Co4Cu3Ag (P-6m2) by DFT-LDA -> density of electronic states g(E) within roughly 0.4 eV on either side of the Fermi level 1.113 states/eV per atom, DOS spin polarization near EF -63.12 %, maximum local spin moment 1.484 Bohr magnetons, ΔE_mix vs. P-6m2 CoAg and P-6m2 CoCu 24.11 meV atom⁻¹
Cu2GeSe3 (Cc), (010) surface plane, 11.9 Å thick layer by r2SCAN+rVV10 -> EA 4.62 eV
quaternary Heusler MnCoNiSn by r²SCAN -> density of electronic states g(E) within roughly 0.4 eV on either side of the Fermi level 0.290 states/eV per atom, DOS spin polarization near EF 9.77 %, maximum local spin moment 3.704 Bohr magnetons
ordered Cs0.5Na0.5Cl (R-3m), (11-20) surface plane, 4.4 Å thick layer by HSE06@PBE -> EA 1.19 eV
tetragonal perovskite NaTaO3 by HSE06@PBE -> computed energy gap 4.06 eV; vs experiment: NaTaO3 (perovskite): band gap = 4.0 eV (undoped photocatalyst)
niobium selenide (NbSe2) (P63/mmc), isolated sheet, 1 monolayer by optB88-vdW -> density of electronic states g(E) within roughly 0.2 eV on either side of the Fermi level 0.905 states/eV per atom
ordered Zr0.75Ti0.25N (P4/mmm), at a (001) biaxial strain of +0.75% by GGA-PBEsol -> density of electronic states g(E) within roughly 0.4 eV on either side of the Fermi level 0.392 states/eV per atom
B2 RuGa (Pm-3m) by GGA-PBEsol -> density of electronic states g(E) within roughly 0.4 eV on either side of the Fermi level 0.786 states/eV per atom
TaNbCN (P3m1) by PET-OMAD-S (machine-learned potential) -> bulk elastic modulus 306 GPa
WC-type TaN, (11-20) surface plane, 8.9 Å thick layer by GGA-PBE -> density of electronic states g(E) within roughly 0.2 eV on either side of the Fermi level 0.521 states/eV per atom
Pb2SnSeTe2 (Imm2), (100) surface plane, 8.9 Å thick layer by HSE -> computed direct band gap 1.029 eV
Ru3Ni (P-6m2), under +1% of biaxial strain in the (0001) plane by GGA-PBE -> density of electronic states g(E) within roughly 0.4 eV on either side of the Fermi level 1.096 states/eV per atom
Co2PtPdSi4 (Pm), neutral Co vacancy (next to 2 Co, 2 Pt and 6 Si), 32-atom cell by GGA-PBEsol -> density of electronic states g(E) within roughly 0.4 eV on either side of the Fermi level 0.317 states/eV per atom
ilmenite-type ZnSnO3 (R-3) by GGA-PBEsol -> computed energy gap 1.22 eV; vs experiment: band gap = 3.7 eV (powder, optical absorption)
strontium magnesium fluoride (SrMgF4) (Cmc21) by GGA-PBE -> cell length a 3.973 Å, unit cell dimension b 14.74 Å, c 5.697 Å
tetragonal LaC2 (I4/mmm), (110) surface plane, 13.8 Å thick layer by GGA-PBEsol -> work function 2.52 eV
Ti-V-Fe compound Ti2VFe3 (P-3m1) by DFT-LDA -> magnetization M 0.09 Bohr magnetons per atom
W-Cr-Al compound WCrAl10 (P312), Ga_Al (site 2 of 5), 1/30 substitution by r²SCAN -> density of electronic states g(E) within roughly 0.4 eV on either side of the Fermi level 0.224 states/eV per atom
Sc2Ga4YAlN8 (I-4m2) by PET-MAD-S 1.6 (machine-learned potential) -> atomic volume 12.8 Å³ per atom
Ge2SSe (P21/m) by rev-vdW-DF2 -> atomic volume 22.2 Å³ per atom
Cs3Rb3Cl3IBr2 (Cmm2) by GGA-PBEsol -> calculated density 4.139 g/cc, average nearest-neighbor distance 3.473 Å, cell length a 5.816 Å, unit cell dimension b 17.47 Å, c 8.279 Å, average distance d_avg from Br to the 14 nearest atoms 3.836 Å
Ta4CN (P-3m1), neutral V_N, 24 atoms per supercell by GGA-PBEsol -> density of electronic states g(E) within roughly 0.4 eV on either side of the Fermi level 0.520 states/eV per atom
epsilon-TiO, (10-11) surface plane, 4.7 Å thick layer by r²SCAN -> computed energy gap 0.00 eV
GeSi2N4 (Pm), neutral V_Ge (site 1 of 2), 42 atoms per supercell by HSE -> computed largest gap near EF 3.126 eV, computed gap between the highest occupied and lowest unoccupied levels 0.684 eV, total spin moment per cell 4 Bohr magnetons, maximum local spin moment 0.877 Bohr magnetons
ordered ZnS0.2Se0.8 (I-4m2) by GGA-PBEsol -> average electron effective mass 0.10 m0
Cu, (311) surface plane, 12.8 Å thick layer by DFT-LDA -> average nearest-neighbor distance 2.445 Å, slab thickness d between the centres of the outermost atoms 11.51 Å, minimum distance between any two atoms 2.413 Å
NaO3Cl (P21/m) by GGA-PBEsol -> minimum distance between any two atoms 1.489 Å
Na2H6SnO6 (R-3), isolated sheet, 1 monolayer by PBE+D3(BJ) -> z_max − z_min of the atomic positions 3.765 Å, cell length a 5.928 Å
ordered In0.25Al0.5Ga0.25As0.75Sb0.25 (Cm), (010) surface plane, 6.2 Å thick layer by r²SCAN -> EA 4.71 eV
Al4P3As (Cm), (010) surface, 7.8 Å film by rSCAN -> ionization potential (IP) 6.00 eV
Nb-Mo compound NbMo2 (P-3m1) by r²SCAN -> cell length a 4.503 Å, c 2.790 Å
BiSbS3 (R3m) by PBE+D3(BJ) -> formation energy per atom -0.41 eV atom⁻¹